In4NPAs2 (Cm) (+2.4% biaxial strain in the (001) plane) was studied in GGA-PBEsol, where its lattice constant a equals 15.36 angstrom, its b equals 4.166 angstrom, its lattice parameter c equals 6.955 angstrom, its density ρ equals 5.575 g cm⁻³, its nearest-neighbor distance averaged over all atoms equals 2.398 angstrom and its shortest As–neighbor distance in the first coordination shell equals 2.576 angstrom.
Within GGA-PBEsol, Mn₂S₄Sn (Cmmm) (biaxial ε_∥ = -2.4%, (001) plane) is found to have a lattice constant a of 6.967 angstrom, a b of 9.964 angstrom, a lattice parameter c of 3.657 angstrom, a density ρ of 4.669 g cm⁻³, a nearest-neighbor distance averaged over all atoms of 2.505 angstrom and a shortest S–neighbor distance in the first coordination shell of 2.491 angstrom. Experiment gives Mn2S4Sn (Cmmm) a = 7.407, b = 10.475, c = 3.667 Å (single crystal, single-crystal and powder X-ray diffraction, on the paper's own axes). Experiment gives unstrained Mn2S4Sn (tetragonal) a density of 4.15 g/cm³ (calculated from X-ray cell).
Within GGA-PBE, tetragonal rutile tin(IV) oxide (biaxial ε_∥ = -1.5%, (001) plane) is found to have a lattice constant a of 4.748 angstrom, a lattice parameter c of 3.272 angstrom, a density ρ of 6.785 g cm⁻³, a nearest-neighbor distance averaged over all atoms of 2.059 angstrom, a shortest O–neighbor distance in the first coordination shell of 2.059 angstrom and a distance from oxygen to the furthest atom in its first coordination sphere of 2.088 angstrom. As measured, unstrained SnO2 (P42/mnm) has a density of 6.95 g/cm³ (298 K). As measured, unstrained SnO2 (tetragonal, P42/mnm) has a = 4.738, c = 3.187 Å.
Mg₂O₆ScTa (P4/mmm) was studied in r²SCAN, where its lattice constant a equals 3.943 angstrom, its lattice parameter c equals 8.025 angstrom, its density ρ equals 4.930 g cm⁻³ and its nearest-neighbor distance averaged over all atoms equals 2.068 angstrom.
Mo₃N₄Nb (P2/m) was studied in r²SCAN, where its lattice constant a equals 4.961 angstrom, its b equals 2.880 angstrom, its lattice parameter c equals 5.711 angstrom, its density ρ equals 8.888 g cm⁻³, its nearest-neighbor distance averaged over all atoms equals 2.181 angstrom and its conventional unit-cell parameter β equals 90.13 deg.
Hf₂O₆PbSr (Pmm2) was studied in GGA-PBE, where its lattice constant a equals 4.148 angstrom, its b equals 8.319 angstrom, its lattice parameter c equals 4.213 angstrom, its density ρ equals 8.543 g cm⁻³ and its nearest-neighbor distance averaged over all atoms equals 2.166 angstrom.
Within GGA-PBEsol, ordered Sn₀.₅Ge₀.₅Te (Pm) is found to have a lattice constant a of 4.412 angstrom, a b of 4.289 angstrom, a lattice parameter c of 6.149 angstrom, a density ρ of 6.373 g cm⁻³, a nearest-neighbor distance averaged over all atoms of 2.906 angstrom and a conventional unit-cell parameter β of 90.77 deg.
ordered Cd₀.₂₅Zn₀.₇₅ (Pmm2) was studied in GGA-PBE, where its lattice constant a equals 2.992 angstrom, its b equals 4.342 angstrom, its lattice parameter c equals 5.312 angstrom, its density ρ equals 7.424 g cm⁻³, its nearest-neighbor distance averaged over all atoms equals 2.755 angstrom and its shortest Zn–neighbor distance in the first coordination shell equals 2.721 angstrom.
tungstenite (tungsten(IV) sulfide) (P6₃/mmc) was studied in rVV10, where its lattice constant a equals 3.214 angstrom, its lattice parameter c equals 12.48 angstrom, its density ρ equals 7.376 g cm⁻³ and its nearest-neighbor distance averaged over all atoms equals 2.440 angstrom. When WS2 (P63/mmc) is measured, a = 3.154 Å (2H) and the density is 7.6 g/cm³.
Within GGA-PBEsol, Fe4N (P-43m) is found to have a lattice constant a of 3.744 angstrom, a density ρ of 7.513 g cm⁻³ and a nearest-neighbor distance averaged over all atoms of 1.763 angstrom. In experiments on Fe4N (P-43m), a = 3.795 Å (cubic). In experiments on Fe4N (E2_1 cubic, Pm-3m), the density is 7212 kg/m³.
MoN₂O₂Re (Pc) (under 2 GPa) was studied in GGA-PBE, where its lattice constant a equals 4.998 angstrom, its b equals 4.778 angstrom, its lattice parameter c equals 5.223 angstrom, its density ρ equals 9.394 g cm⁻³, its nearest-neighbor distance averaged over all atoms equals 2.014 angstrom and its shortest Mo–neighbor distance in the first coordination shell equals 2.018 angstrom.
Al₄MgO₈Zn (F4̄3m) (biaxial ε_∥ = -1%, (111) plane) was studied in GGA-PBE, where its lattice constant a equals 8.131 angstrom, its density ρ equals 4.023 g cm⁻³, its nearest-neighbor distance averaged over all atoms equals 1.928 angstrom, its shortest Al–neighbor distance in the first coordination shell equals 1.918 angstrom, its distance from aluminum to the furthest atom in its first coordination sphere equals 1.933 angstrom and its perpendicular strain ε_⊥ along the (111) normal equals 0.513 %.
CoFeNiPd (Pmmm) (ε_[010] = +1.5%, uniaxial) was studied in GGA-PBEsol, where its lattice constant a equals 3.538 angstrom, its b equals 3.641 angstrom, its lattice parameter c equals 3.680 angstrom, its density ρ equals 9.805 g cm⁻³, its nearest-neighbor distance averaged over all atoms equals 2.538 angstrom and its shortest Pd–neighbor distance in the first coordination shell equals 2.538 angstrom.
Within GGA-PBEsol, GeIrRuSi (P4mm) (biaxial ε_∥ = -0.5%, (001) plane) is found to have a lattice constant a of 2.885 angstrom, a lattice parameter c of 6.404 angstrom, a density ρ of 12.28 g cm⁻³, a nearest-neighbor distance averaged over all atoms of 2.533 angstrom, a shortest Ru–neighbor distance in the first coordination shell of 2.481 angstrom and a distance from ruthenium to the furthest atom in its first coordination sphere of 2.916 angstrom.
Within GGA-PBEsol, AlAsIn₃Sb₃ (R3m) is found to have a lattice constant a of 4.033 angstrom, a lattice parameter c of 42.75 angstrom, a density ρ of 6.713 g cm⁻³ and a nearest-neighbor distance averaged over all atoms of 2.878 angstrom.
Within GGA-PBE, Ag₂GePbS₄ (C2/m) is found to have a lattice constant a of 12.69 angstrom, a b of 3.850 angstrom, a lattice parameter c of 6.772 angstrom, a density ρ of 6.368 g cm⁻³, a nearest-neighbor distance averaged over all atoms of 2.679 angstrom and a conventional unit-cell parameter β of 100.4 deg.
Within GGA-PBE, SiGe (P3m1) (at 4 GPa) is found to have a lattice constant a of 3.899 angstrom, a lattice parameter c of 12.79 angstrom, a density ρ of 3.973 g cm⁻³, a nearest-neighbor distance averaged over all atoms of 2.371 angstrom, a shortest Ge–neighbor distance in the first coordination shell of 2.388 angstrom and a distance from germanium to the furthest atom in its first coordination sphere of 2.458 angstrom.
Within GGA-PBE, a 2D form of vanadium(IV) sulfide (VS₂) is found to have a lattice constant a of 3.186 angstrom, a nearest-neighbor distance averaged over all atoms of 2.370 angstrom and a thickness between the outermost atoms of 2.990 angstrom.
Within GGA-PBEsol, WSiC2 (P-4m2) is found to have a lattice constant a of 3.134 angstrom, a lattice parameter c of 4.768 angstrom, a density ρ of 8.364 g cm⁻³ and a nearest-neighbor distance averaged over all atoms of 1.940 angstrom.
Al₄GaInP₆ (C222) was studied in GGA-PBEsol, where its lattice constant a equals 5.538 angstrom, its b equals 16.54 angstrom, its lattice parameter c equals 5.538 angstrom, its density ρ equals 3.132 g cm⁻³, its nearest-neighbor distance averaged over all atoms equals 2.378 angstrom and its shortest In–neighbor distance in the first coordination shell equals 2.514 angstrom.
Within r²SCAN, ClF₆K₂Pb (Fm3̄m) is found to have a lattice constant a of 9.482 angstrom, a density ρ of 3.387 g cm⁻³ and a nearest-neighbor distance averaged over all atoms of 2.394 angstrom.
Within r²SCAN, N₂TaV (Amm2) is found to have a lattice constant a of 2.864 angstrom, a b of 5.532 angstrom, a lattice parameter c of 9.875 angstrom, a density ρ of 11.04 g cm⁻³, a nearest-neighbor distance averaged over all atoms of 2.112 angstrom and a shortest N–neighbor distance in the first coordination shell of 2.096 angstrom.
Within GGA-PBE, Rh3AgB4 (Pmm2) (+0.5% uniaxial strain along [001]) is found to have a lattice constant a of 3.593 angstrom, a b of 3.759 angstrom, a lattice parameter c of 6.340 angstrom, a density ρ of 8.917 g cm⁻³, a nearest-neighbor distance averaged over all atoms of 2.070 angstrom and a shortest Ag–neighbor distance in the first coordination shell of 2.365 angstrom.
FeNiPdPt (P4/mmm) was studied in GGA-PBEsol, where its lattice constant a equals 3.775 angstrom, its lattice parameter c equals 7.325 angstrom, its density ρ equals 13.23 g cm⁻³ and its nearest-neighbor distance averaged over all atoms equals 2.573 angstrom.